formula, space group, expt., theory, volume [Å³ per atom]
Sn3Ta7O20, Cc, -, r²SCAN, 13.1
trigonal BCu10NNi5, P3m1, -, r²SCAN, 10.6
Sc2Mo3O12, R-3c, -, r²SCAN, 19.1
LaZn3As3, P-3m1, "LaZn3As3 (Pnma): volume 21.41 Å³/atom (296 K, diffraction)", r²SCAN, 22.4
orthorhombic MgO3Zn2, Cmc21, -, r²SCAN, 11.8
triclinic O6Sn5, P-1, -, r²SCAN, 18.0
AgInTe2, I-42d, volume 33.02 Å³/atom (diffraction), r²SCAN, 34.1
monoclinic In26LiP26W, Cm, -, r²SCAN, 25.5
hexagonal B3C3Er, P-62m, -, r²SCANh, 11.1
triclinic LuNb11O29, P1, -, HSE06, 14.1
tetragonal In2Ir3Li3, P-4m2, -, r²SCAN+rVV10, 14.8
cubic Al4KNb4O24Sr7, P-43m, -, r²SCAN, 11.8